Simulation summary

1. Sc3AlInN5 (P2/m): PET-MAD-S 1.6 (machine-learned potential) volume per atom 11.0 Å³/atom
2. B20 rhodium germanide: PET-OMAD-S (machine-learned potential) volume per atom 14.2 Å³/atom; vs measured: RhGe (Pnma): volume = 15.01 Å³/atom (diffraction)